{"formula": "PtAuSn3Ge5 (platinum gold tin germanide)", "sg": "P1, no. 1", "xc": "PET-OMat-S (machine-learned potential)", "Hill-averaged shear modulus GH [GPa]": 20.53, "Young's modulus E in the Hill approximation [GPa]": 55.42, "highest zone-center phonon frequency of the computed cell [cm^-1]": 172.5, "mixing energy relative to PtAuSn8 and PtAuGe8 in the C222 structure [meV atom⁻¹]": 10.89}
{"formula": "ordered Ga2.5Al0.5N2P", "sg": "P3m1, no. 156", "xc": "PET-MAD-S 1.6 (machine-learned potential)", "Hill-averaged shear modulus GH [GPa]": 72.46, "Young's modulus E in the Hill approximation [GPa]": 185.1, "single-crystal elastic constant C11 [GPa]": 225.4, "single-crystal elastic constant C12 [GPa]": 84.34, "single-crystal elastic constant C13 [GPa]": 85.45, "single-crystal elastic constant C33 [GPa]": 291.6}
{"formula": "LuScTaNbO8", "sg": "P2, no. 3", "xc": "GGA-PBE", "Hill-averaged shear modulus GH [GPa]": 59.15, "Young's modulus E in the Hill approximation [GPa]": 157.6, "highest zone-center phonon frequency of the computed cell [cm^-1]": 788.6, "mixing energy relative to Sc2TaNbO8 and Lu2TaNbO8 in the P2 structure [meV atom⁻¹]": 7.041, "Voigt-Reuss-Hill Poisson ratio ν_VRH": 0.332, "longitudinal wave speed cL in a polycrystal [km s⁻¹]": 5.810}
{"formula": "GeSb2Se2Te2", "sg": "R3m, no. 160", "xc": "rev-vdW-DF2", "Hill-averaged shear modulus GH [GPa]": 24.08, "Young's modulus E in the Hill approximation [GPa]": 59.85, "single-crystal elastic constant C11 [GPa]": 80.71, "single-crystal elastic constant C12 [GPa]": 22.04, "single-crystal elastic constant C13 [GPa]": 25.60}
{"formula": "rock-salt PbSe", "sg": "Fm-3m", "xc": "PET-MAD-S 1.6 (machine-learned potential)", "Hill-averaged shear modulus GH [GPa]": 21.88, "Young's modulus E in the Hill approximation [GPa]": 56.88, "single-crystal elastic constant C11 [GPa]": 111.3, "single-crystal elastic constant C12 [GPa]": 15.37, "single-crystal elastic constant C44 [GPa]": 12.13, "Voigt-Reuss-Hill Poisson ratio ν_VRH": 0.300, "observed": "shear modulus = 25.4 GPa, Young's modulus = 65.2 GPa (300 K, from measured sound speeds, ultrasonic pulse-echo), C11 = 124 GPa (300 K), C12 = 19.3 GPa (300 K), C44 = 16 GPa (cubic), Poisson's ratio = 0.27 (polycrystal)"}
{"formula": "InGaSb2", "sg": "P3m1", "xc": "PET-OMat-S (machine-learned potential)", "Hill-averaged shear modulus GH [GPa]": 20.90, "Young's modulus E in the Hill approximation [GPa]": 53.17, "single-crystal elastic constant C11 [GPa]": 68.31, "single-crystal elastic constant C12 [GPa]": 27.70, "single-crystal elastic constant C13 [GPa]": 19.06, "single-crystal elastic constant C33 [GPa]": 81.36}
{"formula": "BiSb3Se3Te3", "sg": "Cm", "xc": "PET-OMat-S (machine-learned potential)", "Hill-averaged shear modulus GH [GPa]": 13.93, "Young's modulus E in the Hill approximation [GPa]": 32.69, "Voigt-Reuss-Hill Poisson ratio ν_VRH": 0.173, "longitudinal wave speed cL in a polycrystal [km s⁻¹]": 2.438, "transverse acoustic velocity vT in polycrystalline form [km s⁻¹]": 1.532, "Debye temperature (elastic) [K]": 155.9}
{"formula": "In3SbAs2", "sg": "Cmc2_1, no. 36", "xc": "GGA-PBEsol", "Hill-averaged shear modulus GH [GPa]": 23.16, "Young's modulus E in the Hill approximation [GPa]": 60.31, "highest zone-center phonon frequency of the computed cell [cm^-1]": 214.4, "Voigt-Reuss-Hill Poisson ratio ν_VRH": 0.302, "hardness (Vickers, empirical estimate) [GPa]": 3.498, "longitudinal wave speed cL in a polycrystal [km s⁻¹]": 3.802}
{"formula": "BiSbSeTe2", "sg": "Pm, no. 6", "xc": "SevenNet-l3i5+D3(BJ) (machine-learned potential)", "Hill-averaged shear modulus GH [GPa]": 15.65, "Young's modulus E in the Hill approximation [GPa]": 41.12, "Voigt-Reuss-Hill Poisson ratio ν_VRH": 0.313}
{"formula": "Si3Ge", "sg": "P-4m2", "xc": "r²SCAN", "Hill-averaged shear modulus GH [GPa]": 66.79, "Young's modulus E in the Hill approximation [GPa]": 161.1, "enthalpy of mixing ΔH_mix with respect to pure Fd-3m silicon and Fd-3m germanium [meV atom⁻¹]": 8.886, "Voigt-Reuss-Hill Poisson ratio ν_VRH": 0.206, "longitudinal wave speed cL in a polycrystal [km s⁻¹]": 7.569, "transverse acoustic velocity vT in polycrystalline form [km s⁻¹]": 4.606}
{"formula": "Cs4I3Br", "sg": "Pm-3m", "xc": "PET-OMat-S (machine-learned potential)", "Hill-averaged shear modulus GH [GPa]": 4.11, "Young's modulus E in the Hill approximation [GPa]": 10.71, "mixing energy relative to CsI and CsBr in the Fm-3m structure [meV atom⁻¹]": 9.126, "Voigt-Reuss-Hill Poisson ratio ν_VRH": 0.303, "longitudinal wave speed cL in a polycrystal [km s⁻¹]": 2.033, "transverse acoustic velocity vT in polycrystalline form [km s⁻¹]": 1.080}
{"formula": "Ta3Ge4Si2", "sg": "C2, no. 5", "xc": "PET-OMat-S (machine-learned potential)", "Hill-averaged shear modulus GH [GPa]": 102.8, "Young's modulus E in the Hill approximation [GPa]": 254.2, "Voigt-Reuss-Hill Poisson ratio ν_VRH": 0.236, "longitudinal wave speed cL in a polycrystal [km s⁻¹]": 5.364, "transverse acoustic velocity vT in polycrystalline form [km s⁻¹]": 3.152, "Debye temperature (elastic) [K]": 414.0}
{"formula": "Pd4Si3Ge", "sg": "Pm", "xc": "PET-MAD-S 1.6 (machine-learned potential)", "Hill-averaged shear modulus GH [GPa]": 60.29, "Young's modulus E in the Hill approximation [GPa]": 158.1, "highest zone-center phonon frequency of the computed cell [cm^-1]": 356.6, "mixing energy relative to PdSi and PdGe in the Pnma structure [meV atom⁻¹]": 8.506, "Voigt-Reuss-Hill Poisson ratio ν_VRH": 0.311, "longitudinal wave speed cL in a polycrystal [km s⁻¹]": 5.245}
{"formula": "ordered Cd0.25Mg0.25Hg0.5S0.25Te0.75", "sg": "Pm, no. 6", "xc": "MACE-MPA-0 (machine-learned potential)", "Hill-averaged shear modulus GH [GPa]": 13.74, "Young's modulus E in the Hill approximation [GPa]": 36.64, "highest zone-center phonon frequency of the computed cell [cm^-1]": 287.3, "mixing energy relative to CdHg3STe3 and CdMg3STe3 in the Pmm2 structure [meV atom⁻¹]": 9.741, "Voigt-Reuss-Hill Poisson ratio ν_VRH": 0.333, "longitudinal wave speed cL in a polycrystal [km s⁻¹]": 3.061}
{"formula": "ordered CaTe0.75Se0.25", "sg": "Pm-3m, no. 221", "xc": "PET-MAD-S 1.6 (machine-learned potential)", "Hill-averaged shear modulus GH [GPa]": 28.19, "Young's modulus E in the Hill approximation [GPa]": 69.00, "highest zone-center phonon frequency of the computed cell [cm^-1]": 183.4, "mixing energy relative to CaTe and CaSe in the Fm-3m structure [meV atom⁻¹]": 30.56, "Voigt-Reuss-Hill Poisson ratio ν_VRH": 0.224, "longitudinal wave speed cL in a polycrystal [km s⁻¹]": 4.363}
{"formula": "ordered YAl0.5Ga0.5O3", "sg": "R3, no. 146", "xc": "GGA-PBEsol", "Hill-averaged shear modulus GH [GPa]": 86.38, "Young's modulus E in the Hill approximation [GPa]": 217.5, "single-crystal elastic constant C11 [GPa]": 347.1, "single-crystal elastic constant C12 [GPa]": 163.7, "single-crystal elastic constant C13 [GPa]": 80.79, "single-crystal elastic constant C33 [GPa]": 157.9}